According to r2SCAN meta-GGA, CaPd4Si2 [P42/mnm] has a theoretical density of 7.58 g/cc, an energy above the lowest-energy combination of other phases of 21 meV per atom, a cohesive energy of 4.74 eV/atom and a density of states at the Fermi level of 0.51 per eV per atom. According to r²SCANh, In24Sc7LuS48 [R3, #146] has a cell volume per atom of 22.0 Å³/atom. According to r2SCAN meta-GGA, a dilute B impurity in MoTiN2 [Pmmn, #59] has a solution energy of B on the N site of 1.12 eV, a N-site substitutional solution enthalpy of B at solute saturation of 2.79 eV and a volume change per B atom substituting for N of 2.4 Å³. At the r2SCAN meta-GGA level, the point defect C_i in Nb2HfC2 [Immm, #71] shows a C binding energy (one added atom) of 1.50 eV, a relaxation volume of one C interstitial of -1.1 Å³ and a change in total magnetization of the cell upon insertion of one C atom of 0.00 Bohr magnetons. According to DFT (PBEsol), CrTa8Zr7C16 [P-1, #2] has an enthalpy of formation of -0.75 eV/atom. At the an estimate of Ce³⁺'s light (r²SCAN+U ΔSCF and a learned potential's force constants, scaled to measurement) level, BaZn2O3 [Immm] shows an estimated Ce³⁺ 5d–4f photoluminescence (PL) energy of 2.70 eV. According to HSE06 hybrid DFT, NO3Br [P212121] has a calculated E_gap of 3.73 eV. According to r2SCAN meta-GGA, V6PdGe [Pm-3] has an enthalpy of formation of -0.24 eV/atom. According to r2SCAN meta-GGA, Fe3Ir13 [Im-3m] (remark: the magnetic order is undecided) has a magnetic moment of 0.21 μB/atom. According to DFT (PBEsol), Al6TaHf(101) [P4/mmm, #123] has a specific surface energy of 1.92 J/m2. According to r2SCAN meta-GGA, a dilute C impurity in WC-type NbN has a solution energy of C on the N site of -0.27 eV, a N-site substitutional solution enthalpy of C at solute saturation of 0.52 eV and a volume change per C atom substituting for N of 0.9 Å³. At the r2SCAN meta-GGA level, cubic CrN shows an enthalpy of formation of -0.86 eV/atom. As measured, CrN (Fm-3m) has a formation enthalpy of -125 kJ/mol (face centred cubic). At the the study of doping limits (r²SCAN, against HSE06's band edges) level, ZrSrNaSbO6 [F-43m, #216] shows a p-type dopability limit above the valence band edge of 2.47 eV. According to r²SCAN+rVV10, GaLu4S3 [I4/mmm, #139] has an incompressibility of 92 GPa. At the r²SCAN+rVV10 level, Ni4LaB(0001) [P6/mmm, #191] (spin polarisation off) shows a specific surface energy of 1.96 J/m2. At the DFT (PBEsol) level, the (10-10) surface of C40 TiSi2 [P6222] shows a work function φ of 3.84 eV. Experiment gives TiSi2 (Fddd) a work function of 3.95 eV. At the band alignment (HSE06, as a correction to r²SCAN) level, the (010) surface of ScNbO4 [C2/c] shows a CBO with respect to cubic SiC (HSE06) of 0.27 eV, an E_v(cubic SiC) − E_v at the HSE06 level of 2.43 eV and a minimum band offset relative to cubic SiC at the most stable surface (HSE06) of 0.27 eV. According to r2SCAN meta-GGA, Nb2TaO6 [P42/mnm, #136] has a theoretical density of 7.19 g/cc, an energy above the lowest-energy combination of other phases of 37 meV per atom, a cohesive energy of 7.02 eV/atom and a density of states at the Fermi level of 0.24 per eV per atom. At the r2SCAN meta-GGA level, Ta2AgTe4 [C2/m, #12] shows a cell volume per atom of 25.7 Å³/atom. At the spin-polarised G₀W₀@r²SCAN level, FeInB2O6 [R-3, #148] (start: r²SCAN) shows an energy separation from the CBM up to the lowest empty d state in one-shot GW on r2SCAN of 0.00 eV. According to r2SCAN meta-GGA, Al2CaO4 [P21/c, #14] has a cell volume per atom of 12.5 Å³/atom. Experiment gives it a volume of 12.76 Å³/atom (diffraction). According to r2SCAN meta-GGA, Ag17Pt9Sb(11-20) [R3m, #160] has a specific surface energy of 1.23 J/m2. According to r2SCAN meta-GGA, Ir2NiLa2 [Immm, #71] has an incompressibility of 117 GPa. At the r²SCAN+rVV10 level, the (110) surface of HfZr2Rh3 [Immm] shows a work function φ of 3.95 eV. At the r2SCAN meta-GGA level, Hf5Ge3C [P63/mcm, #193] (spin polarisation off) shows an enthalpy of formation of -0.86 eV/atom. According to r²SCAN+U, Ba8LuCr7F40 [P1] has an enthalpy of formation of -3.69 eV/atom. At the r2SCAN meta-GGA level, the (110) surface of Y4Co3Ga16 [P4/mmm] (no spin) shows a specific surface energy of 1.33 J/m2. At the r²SCAN+rVV10 level, ZrCa6Se8 [Fm-3m, #225] shows an enthalpy of formation of -2.17 eV/atom. According to r2SCAN meta-GGA, Rh2ZnSi [Fm-3m] has a cell volume per atom of 12.8 Å³/atom. At the DFT (PBEsol) level, NiHf4Ge4 [Pnma, #62] shows an enthalpy of formation of -0.68 eV/atom. At the r2SCAN meta-GGA level, Zn2Co3O8 [P63mc] shows an enthalpy of formation of -1.29 eV/atom. At the r2SCAN meta-GGA level, Mg5Sr [Pmma, #51] shows an incompressibility of 28 GPa.